Simulation summary

* Cu15Zn8InSi8Te16S16 (P1): r2SCANh cell volume per atom 22 Å^3/atom
* Ti5N6 (No. 143): r2SCAN meta-GGA cell volume per atom 10 Å^3/atom
* Ni6TeO8 (No. 225): r2SCAN+U cell volume per atom 10 Å^3/atom
* PtTe (No. 194): r2SCAN meta-GGA cell volume per atom 22 Å^3/atom; vs lab value: volume = 19.93 Å³/atom (diffraction)
* Cs7SbTe2 (No. 71): r2SCAN+rVV10 cell volume per atom 53 Å^3/atom
* LaPt3 (No. 221): r2SCAN meta-GGA cell volume per atom 19 Å^3/atom; vs lab value: volume = 16.91 Å³/atom (diffraction)
* La2Ni2Ir (Cmce): r2SCAN meta-GGA cell volume per atom 20 Å^3/atom
* La3Cu4Si4 (No. 71): r2SCAN meta-GGA cell volume per atom 19 Å^3/atom
* Ba2SrAs4 (No. 43): r2SCAN+rVV10 cell volume per atom 31 Å^3/atom
* Co5Pt4 (No. 139): r2SCAN meta-GGA cell volume per atom 13 Å^3/atom
* VP2O7 (No. 2): r2SCAN+U cell volume per atom 14 Å^3/atom; vs lab value: volume = 13.61 Å³/atom (293 K, diffraction)
* Tl2CdTe4 (No. 82): r2SCAN+rVV10 cell volume per atom 36 Å^3/atom
* Ru3B2 (P-62m): r2SCAN meta-GGA cell volume per atom 11 Å^3/atom
* Cs2Zr10Se15 (No. 150): r2SCAN meta-GGA cell volume per atom 26 Å^3/atom
* RbTa16Si4Te16 (No. 83): r2SCAN+rVV10 cell volume per atom 28 Å^3/atom
* LaBiO3 (No. 12): r2SCAN meta-GGA cell volume per atom 19 Å^3/atom
* YCu2ScS4 (No. 6): r2SCAN meta-GGA cell volume per atom 19 Å^3/atom
* Au5Al6O12 (No. 38): r2SCAN meta-GGA cell volume per atom 11 Å^3/atom
* CuAlTe2 (Pmc21): r2SCAN meta-GGA cell volume per atom 27 Å^3/atom
* Ba2Ca13Pt6In3 (No. 12): DFT (PBEsol) cell volume per atom 28 Å^3/atom
* GaAlN2 (No. 33): r2SCAN meta-GGA cell volume per atom 11 Å^3/atom
* TlTbS2 (No. 194): r2SCAN+rVV10 cell volume per atom 26 Å^3/atom
* CoRhGe2 (No. 31): DFT-LDA cell volume per atom 14 Å^3/atom
* Y12RuGe8Si3 (Amm2): r2SCAN meta-GGA cell volume per atom 23 Å^3/atom